Simulation summary

Compound	Symmetry	System	Functional	Cell volume per atom [A^3/atom]	measured
yttrium ruthenium phosphide (YRu3P4)	P-1, triclinic	NM calculation	r²SCAN+rVV10	15	-
scandium tungsten germanide (ScW2Ge)	P-1, triclinic	-	r²SCAN	18	-
orthorhombic lithium manganese(III) oxide	-	-	r²SCAN+U	9	volume 9.24 Å³/atom (diffraction)
ZnGeO2	P212121, orthorhombic	-	r²SCAN	14	-
tin vanadium oxide (SnV2O6)	P-31m, trigonal	-	r²SCAN	10	-
scandium titanium oxide (ScTi3O6)	P21/m, monoclinic	-	r²SCAN+U	11	-
Ta3C	C2/m	-	r²SCAN	15	-
HfP2Se7	C2	-	r²SCAN+rVV10	30	-
strontium neodymium osmium oxide (Sr2NdOsO6)	C2/m, monoclinic	-	r²SCAN	15	-
In4SrBa4RaNOF25	Pm, monoclinic	-	r²SCAN	15	-
manganese boride (Mn23B6)	Fm-3m, cubic	-	r²SCAN	11	-
lithium bismuth oxide (Li5BiO)	P21, monoclinic	-	r²SCAN	15	-
NaFeMoO5	P3m1	-	r²SCAN+U	14	-
molybdenum nickel phosphide (Mo5NiP2)	C2, monoclinic	-	r²SCAN+rVV10	14	-
Ga3Cd2P3Se2	Cmc21, orthorhombic	-	r²SCAN+rVV10	23	-
BiNbSbSe6	P-1	-	r²SCAN	27	-